Simulation summary

formula & space group & case & method & remark & result & experiment \\
\hline
FeNi2TeO6 & R3 & - & PBE & - & magnetic moment per atom 0.41 μB/atom & - \\
ZnGeN2 & P3m1, trigonal & (0001) in-plane biaxial strain of +0.75% & PET-OMat-S+D3(BJ) (machine-learned potential) & without LO-TO splitting & ω_max(Γ) 746 cm-1 & unstrained ZnGeN2 (Pna21): highest zone-centre phonon = 785.9 cm⁻¹ (single crystal, polarized micro-Raman) \\
IrPd2Ni5Si8 & Pm, monoclinic & - & PET-OMAD-S (machine-learned potential) & - & mean atomic volume 12.9 Å3/atom & - \\
AuAlPBr & R3m, rhombohedral & - & LDA (VWN) & - & density of states within about 0.2 eV of the Fermi energy 0.292 states/eV per atom; avg. Fermi velocity vF 4.389 10⁵ m/s & - \\
Y2O3 & R-3c & - & HSE06@PBE & - & computed Eg 6.10 eV & Y2O3 (Ia-3): band gap = 5.6 eV (approximate) \\
Zr2Nb3CN4 & Immm, orthorhombic & - & PBEsol & - & density of states within about 0.2 eV of the Fermi energy 0.403 states/eV per atom & - \\
YAlO3 & I4/mcm & - & PBE & - & ΔE (vs. Pm-3m phase) -82.78 meV atom⁻¹ & - \\
GeSi7 & P-4m2 & - & GFN1-xTB (tight binding) & - & K0 83 GPa & - \\
ordered Ba0.5Ca0.5RuO3 & Amm2, orthorhombic & - & AM05 & - & density of states within about 0.2 eV of the Fermi energy 0.571 states/eV per atom; spin polarization ratio near the Fermi energy 7.36 %; largest single-site spin moment (m_max) 1.141 μ_B & - \\
ZrPtSi & Pnma, orthorhombic & (001) in-plane biaxial strain of -1.5% & MACE-MPA-0 (machine-learned potential) & - & mean atomic volume 16.3 Å3/atom & unstrained ZrPtSi (Pnma): volume = 16.17 Å³/atom (295 K, diffraction) \\
AgScS2 & R3m, rhombohedral & - & PBE & - & computed Eg 1.23 eV & - \\
AlGaP2 & P-4m2 & -1.5% uniaxial strain along [110] & PBE & without LO-TO splitting & ω_max(Γ) 426 cm-1 & - \\
hexagonal BaTiO3 & P63/mmc & +1% uniaxial strain along [1-100] & PET-MAD-S 1.6 (machine-learned potential) & without LO-TO splitting & ω_max(Γ) 772 cm-1 & unstrained BaTiO3 (P4mm): highest zone-centre phonon = 515 cm⁻¹ (single crystal, Raman) \\
ordered Mg0.4Zn0.6O & R3m, rhombohedral & - & vdW-DF2 & - & mh* (harmonic average over directions) 0.821 m_0 & - \\
SiC & P-6m2, hexagonal & - & PBE & doubtful: it includes the strain energy of another functional's geometry & ΔE (vs. Imm2 phase) 629.1 meV atom⁻¹ & - \\
ordered Rb0.5Na0.5F & R-3m, rhombohedral & - & GW (G0W0 from PBE) & - & computed Eg 9.11 eV & - \\
HfGeO4 & I4_1/a, tetragonal & +3% (001) biaxial strain, out-of-plane dimension fixed & PBEsol & - & computed minimum direct band gap 3.692 eV & - \\
P2S3 & Pnma, orthorhombic & - & PBE+D3(BJ) & - & mean atomic volume 19.3 Å3/atom & - \\
AlInMnNi & P4/mmm, tetragonal & (001) in-plane biaxial strain of +3% & PBE & - & magnetic moment per atom 0.72 μB/atom & - \\
LaYO3 & P3m1 & +0.75% uniaxial strain along [0001] & SCAN & - & conduction-band effective mass 1.00 m_0 & - \\
VNiP & F-43m, cubic & - & PBE & - & mean atomic volume 13.5 Å3/atom & - \\
ScAl2GaO6 & R3, rhombohedral & - & PBEsol & - & frequency of the lowest Γ-point optical mode (negative values denote imaginary frequencies) 193.3 cm-1; relative permittivity εr (electronic contribution, averaged over directions) 3.991; n∞ (orientational average) 1.998; birefringence Δn (ne − no) -0.030 & - \\
γ-P3N5 & - & (001) in-plane biaxial strain of +1.2% & PBEsol+D3(BJ) & - & mean atomic volume 9.2 Å3/atom & unstrained P3N5 (Imm2): volume = 9.25 Å³/atom (diffraction) \\
MgCd2Zn2S5 & R3m & - & PBE & - & E_form -0.86 eV atom⁻¹ & - \\
Y2Sc2GaN5 & I4/mmm, tetragonal & - & PET-OMAD-S (machine-learned potential) & - & GH 122.5 GPa; polycrystalline Young's modulus (Hill) 297.8 GPa; C11 335.8 GPa; C12 63.56 GPa; C13 101.3 GPa; C33 375.9 GPa & - \\
ordered W0.5Mo0.5SSe & P-6m2, hexagonal & - & HSE06 & - & computed minimum direct band gap 1.610 eV & W0.5Mo0.5SSe (alloy, P63/mmc): optical gap = 1.74 eV (nanostructure, UV-Vis absorbance) \\
Be4AgZn & F-43m, cubic & - & PBE & - & ρ 5.542 g/cc; average nearest-neighbour interatomic distance 2.357 Å; lattice constant a 6.307 Å; average distance from the Ag site to its 16 nearest neighbors 2.644 Å & - \\
GdLaO3 & P3m1, trigonal & - & MACE-MPA-0 (machine-learned potential) & without LO-TO splitting & ω_max(Γ) 458 cm-1 & - \\
MoZrSe4 & P-6m2, hexagonal & - & r²SCAN+rVV10 & doubtful: it includes the strain energy of another functional's geometry & E_form -0.99 eV atom⁻¹ & - \\
PbHfO2S & Pmm2 & - & HSE06@PBE & - & computed minimum direct band gap 1.993 eV & - \\
ordered W0.5Mo0.5O3 & P4cc, tetragonal & (001) in-plane biaxial strain of -0.5% & LDA & doubtful: the result may have an error that comes from the set-up or the analysis & conduction-band effective mass 0.24 m_0 & - \\
CdTe & Fm-3m, cubic & in the YbTe lattice & PW91+SOC & - & computed Eg 0.00 eV & unstrained CdTe (phase not stated): band gap = 1.5 eV (unstressed) \\